r²SCAN run on NiPt2Zn (space group P4/mmm) finished: magnetic moment per atom = 0.3 μB/atom
r²SCAN run on Cs2LiInF6 (space group R-3m) finished: mass per unit volume = 4.89 g/cm³, formation energy with respect to competing phases = 17 meV per atom, cohesion energy = 4.07 eV atom⁻¹
r²SCAN run on GdIr4B (space group Cmmm) finished: shear modulus of elasticity = 104 GPa, Young's modulus (Y) = 275 GPa
GGA-PBE run on TiVSb (space group P-3m1) finished: magnetic moment per atom = 0.0 μB/atom
r²SCAN run on TiTaAlC (space group P-3m1) finished: volume per atom = 14 A^3/atom
GGA-PBE run on GaCr4Se8 (space group Imm2) finished: magnetic moment per atom = 0.8 μB/atom
HSE run on RbMgP (space group P4/nmm) finished: calculated band gap Eg = 2.3 eV
HSE run on enargite-type copper(I) tetrathiophosphate finished: calculated band gap Eg = 2.5 eV
HSE run on ThZr2I6 (space group P63/mcm) finished: calculated Eg (direct) = 1.19 eV
GGA-PBEsol run on Lu2MnPt2 (space group Immm) finished: largest site-resolved magnetic moment = 3.36 Bohr magnetons, volume magnetization μ0M = 0.00 T, magnitude of the spin polarisation of the Fermi-level density of states = 0.0 %, min(E_non-FM) − EFM = -72 meV per magnetic atom
HSE run on CsNaTe (space group P4/nmm) finished: calculated Eg (direct) = 2.89 eV, mass per unit volume = 3.86 g/cm³, formation energy with respect to competing phases = -43 meV per atom
GGA-PBE run on Na2Fe3F8 (space group R3m) finished: largest site-resolved magnetic moment = 3.43 Bohr magnetons, volume magnetization μ0M = 0.00 T, min(E_non-FM) − EFM = -4 meV per magnetic atom
r2SCAN+rVV10 run on KCr2P2 (space group I4/mmm) finished: bulk elastic modulus = 43 GPa
r2SCAN+D4 run on P2Br3Cl4 (space group P-1) finished: magnetic moment per atom = 0.0 μB/atom
r2SCAN+U run on Cs2MgMnF6 (space group P-6m2) finished: ΔEf = -3.3 eV atom⁻¹
r²SCAN run on Mn2IrAu2 (space group I4/mmm) finished: mass per unit volume = 14.92 g/cm³, formation energy with respect to competing phases = 18 meV per atom, cohesion energy = 4.44 eV atom⁻¹, N(EF) = 0.30 per eV per atom
r²SCAN run on bismuth orthotantalate (space group Cmc21) finished: calculated Eg (direct) = 3.56 eV; vs experimental value: BiTaO4 (P-1): band gap = 3.06 eV (powder, UV-vis diffuse reflectance)
r2SCAN+U+rVV10 run on WHBr2 (space group Cmcm) finished: mass per unit volume = 6.08 g/cm³, formation energy with respect to competing phases = 140 meV per atom
r²SCAN run on suredaite (PbSnS3) finished: mass per unit volume = 5.75 g/cm³, formation energy with respect to competing phases = -11 meV per atom, cohesion energy = 3.54 eV atom⁻¹; vs experimental value: density = 6.01 g/cm³ (orthorhombic, calculated from X-ray cell)
r²SCAN run on CrVS3 (space group P-31c) finished: mass per unit volume = 3.78 g/cm³, formation energy with respect to competing phases = 5 meV per atom, cohesion energy = 4.54 eV atom⁻¹
r2SCAN+rVV10 run on BaAu2Se2 (space group C2/m) finished: volume per atom = 27 A^3/atom
r2SCAN+rVV10 run on MgZnS2 (space group I-42d) finished: ΔEf = -1.3 eV atom⁻¹
r²SCAN run on Li4Ni5O10 (space group C2/m) finished: magnetic moment per atom = 0.2 μB/atom
r2SCAN+rVV10 run on Cs2V4O11 (space group Pmm2) finished: ΔEf = -2.6 eV atom⁻¹
r²SCAN run on EuIrIn4 (space group Cmcm) finished: shear modulus of elasticity = 30.4 GPa, Young's modulus (Y) = 80 GPa
GGA-PBE run on Hf3Ni2Sn3 (space group Cmcm) finished: ΔEf = -0.4 eV atom⁻¹
GGA-PBE run on K2NaMoF6 (space group Fm-3m) finished: largest site-resolved magnetic moment = 1.68 Bohr magnetons, volume magnetization μ0M = 0.00 T, min(E_non-FM) − EFM = -1 meV per magnetic atom
r2SCAN+rVV10 run on Cu3HfTe3I (space group R3m) finished: magnetic moment per atom = 0.0 μB/atom
r2SCAN+rVV10 run on LiAg3Te2 (space group P21) finished: shear modulus of elasticity = 15 GPa, Young's modulus (Y) = 42 GPa
GGA-PBE run on CrV2O3 (space group P4/mmm), spin-restricted finished: ΔEf = -1.8 eV atom⁻¹
r²SCAN run on Zr2Ir (space group I4/mcm) finished: bulk elastic modulus = 140 GPa
r2SCAN+U+rVV10 run on Mn4AsCl5 (space group Imma) finished: calculated band gap Eg = 3.0 eV